Calculated properties

magnesium monoxide, (001) facet, 17.0 Å thick film by HSE06+D3(BJ) → computed minimum direct energy gap 4.962 eV; vs experiment: bulk MgO (magnesia, Fm-3m): band gap = 7.8 eV
Si₄H, atomically thin sheet by optB86b-vdW → computed minimum direct energy gap 1.693 eV
Na₂BaS₂ in P-3m1, #164, (11-20) facet, 11.4 Å thick film by DFT (PBEsol) → computed minimum direct energy gap 2.431 eV
zinc-blende indium mononitride, (110) facet, 12.5 Å thick film by AM05 → computed minimum direct energy gap 0.432 eV; vs experiment: bulk InN (zincblende, F-43m): band gap = 0.61 eV (direct)
beta-TaNO in P2₁/c, #14 by PBE0@PBE → computed minimum direct energy gap 4.186 eV; vs experiment: smallest direct gap = 2.67 eV (powder, optical)
CdHgSSe in R3m, (11-20) surface, 6.5 Å film by DFT (PBE) → computed minimum direct energy gap 1.146 eV
SnSSe in P2₁/m, #11 by PBEsol+D3(BJ) → computed minimum direct energy gap 0.845 eV
Mg3ZnO4 in C2/m by DFT (PBEsol) → computed minimum direct energy gap 3.630 eV
NaYF4 in R-3m, (11-20) surface, 7.9 Å film by DFT (PBE) (remark: doubtful) → computed minimum direct energy gap 6.174 eV
c-boron nitride, (110) facet, 12.7 Å thick film by PBE0@PBE → computed minimum direct energy gap 5.330 eV; vs experiment: BN (hexagonal (h-BN), P63/mmc): smallest direct gap = 6.4 eV (film, 300 K, photocurrent spectroscopy)
cubic disilver oxide in Pn-3m, #224, (111) facet, 13.6 Å thick film by PBE+D3(BJ) → computed minimum direct energy gap 0.263 eV; vs experiment: bulk Ag2O (Pn-3m): band gap = 1.4 eV
lead monosulfide in P6₃mc, #186, (10-10) facet, 14.2 Å thick film by HSE06 hybrid DFT → computed minimum direct energy gap 1.122 eV; vs experiment: bulk PbS (rocksalt, Fm-3m): smallest direct gap = 0.41 eV (300 K, direct)
OsCa₂H₆ in Fm-3m, #225, (111) facet, 16.5 Å thick film by PBE0@PBE → computed minimum direct energy gap 4.654 eV
CNH₆F in R3m, #160 by HSEsol → computed minimum direct energy gap 8.409 eV
ordered In₀.₈Al₀.₂As₀.₄Sb₀.₆ in Cm, #8, (010) facet, 6.7 Å thick film by HSE06 hybrid DFT → computed minimum direct energy gap 1.140 eV
barium diselenide in C2/c, #15, (010) facet, 9.6 Å thick film by HSE06@PBE → computed minimum direct energy gap 1.824 eV
Al₂NP in R3m, #160, (11-20) facet, 10.3 Å thick film by HSE06 hybrid DFT → computed minimum direct energy gap 1.624 eV
CdPb₃Te₄ in R-3m, #166, (11-20) facet, 6.7 Å thick film by DFT (PBEsol) → computed minimum direct energy gap 0.382 eV
rhombohedral germanium(II) telluride by GLLB-SC → computed minimum direct energy gap 1.128 eV
ordered GeS₀.₅Se₀.₅ in P2₁/m, #11 by HSE06 hybrid DFT → computed minimum direct energy gap 1.634 eV; vs experiment: GeS0.5Se0.5 (alloy, Pnma): smallest direct gap = 1.38 eV (polarised absorption and photoreflectance)
NbTaO₅ in Cm, #8 by r2SCAN meta-GGA → computed minimum direct energy gap 3.222 eV
Cd₃F₂Br₄ in I4/mmm, #139, (100) facet, 12.2 Å thick film by DFT (PBE) → computed minimum direct energy gap 1.763 eV
Pb2SSe in R-3m, (11-20) surface, 8.5 Å film by HSE06 hybrid DFT → computed minimum direct energy gap 1.820 eV; vs experiment: bulk PbS0.5Se0.5 (alloy, Fm-3m): band gap = 0.33 eV (300 K)
LiBC in P63/mmc, (11-20) surface, 8.2 Å film by PBE0@PBE → computed minimum direct energy gap 2.485 eV